Formula & Symmetry & System & Functional & Remark & Result & measured \\
\hline
monoclinic Na$_{5}$P$_{3}$O$_{10}$ & No. 15 & - & r2SCAN+rVV10 & - & energy of formation -2.5 eV/atom & formation enthalpy = -1054 kcal/mol (form II, 298 K) \\
rhombohedral Ga$_{31}$ScO$_{48}$ & No. 146 & - & B3LYP & - & net moment 0.0 μB/atom & - \\
monoclinic PtSO$_{4}$ & No. 15 & - & HSE & - & calculated least direct gap 3.68 eV & - \\
orthorhombic Ag$_{2}$SiSe$_{3}$ & No. 36 & bismuth atom occupying a selenium lattice site & the study of a defect (r2SCAN+rVV10, against HSE06's band edges) & - & defect's formation energy in mid-gap, under the growth that favours it 1.64 eV & - \\
orthorhombic Ga$_{2}$SrS$_{4}$ & No. 66 & - & r2SCAN+rVV10 & - & density 3.61 g/cm³; energy above competing phases 14 meV/atom; cohesive energy 4.27 eV/atom & - \\
AuIn2 & Fm-3m & - & r2SCAN+rVV10 & - & volume 23 Å³/atom & volume = 22.91 Å³/atom (diffraction) \\
orthorhombic AlEr$_{4}$S$_{2}$(130) surface & No. 63 & - & r²SCAN & - & surface energy 0.9 J/m2 & - \\
P2S3 & P21/c & - & HSE & - & calculated least direct gap 3.20 eV & - \\
rhombohedral Cd$_{12}$Mg$_{4}$Te$_{15}$Se(31$\bar{4}$2) surface & No. 160 & - & r²SCAN & - & surface energy 0.4 J/m2 & - \\
HfRhBi & F-43m & - & r²SCAN & - & energy of formation -0.7 eV/atom & - \\
SmPd5As & P4/mmm & - & r²SCAN & - & density 10.43 g/cm³; energy above competing phases -5 meV/atom; states at Fermi level 0.36 per eV per atom & - \\
rhombohedral In$_{2}$C$_{3}$N$_{6}$ & No. 167 & - & r2SCAN+rVV10 & - & depth of the self-trapped hole's level 0.89 eV; hole self-trapping energy 0.224 eV & - \\
P4O9 & R-3c & - & DD-r2SCANH & - & excess of the least direct gap over the band gap by DD-r2SCANH 0.09 eV & - \\
orthorhombic ZnAu$_{3}$Ac$_{2}$ & No. 69 & - & r²SCAN & - & bulk modulus 75 GPa & - \\
trigonal VNaTeO$_{6}$ & No. 163 & - & HSE & - & calculated band gap 3.0 eV & - \\
hexagonal Nb$_{36}$N$_{37}$ & No. 187 & non-spin-polarized & r²SCAN & - & volume 11 Å³/atom & - \\
orthorhombic AlZr$_{4}$C$_{2}$ & No. 63 & boron at an interstitial site & r²SCAN & - & binding energy of one added B atom -0.96 eV; volume that one added B atom takes up 6.5 Å³; change of the cell's net moment with one B atom added 0.00 μB & - \\
tetragonal Hf$_{3}$Ba$_{4}$O$_{10}$ & No. 139 & - & r²SCAN & - & energy of formation -3.6 eV/atom & - \\
orthorhombic AlTiGe(131) surface & No. 63 & - & r²SCAN & - & surface energy 1.4 J/m2 & - \\
hexagonal Pt$_{2}$Te & No. 194 & - & r2SCAN+rVV10 & - & volume 19 Å³/atom & - \\
tetragonal Sn$_{2}$Cu$_{4}$Sr(101) surface & No. 140 & - & GGA-PBEsol & - & work function 3.9 eV & - \\
PbZrF6 & Cmme & - & r2SCAN, harmonic & - & lowest optical phonon at Γ (negative if imaginary) by r2SCAN -28 cm⁻¹; highest phonon at Γ without the LO shift by r2SCAN 558 cm⁻¹; lowest phonon among the waves that double the cell (negative if imaginary) by r2SCAN 37 cm⁻¹; most imaginary phonon (negative, or 0 if there is none) by r2SCAN -28 cm⁻¹; top of the phonon spectrum by r2SCAN 598 cm⁻¹ & - \\
monoclinic SnIr$_{2}$Dy$_{2}$ & No. 15 & - & r²SCAN & 4f levels left out & calculated band gap 0.0 eV & - \\
Ba2Mg(BO3)2 & R-3m & - & HSE & - & calculated least direct gap 6.61 eV & - \\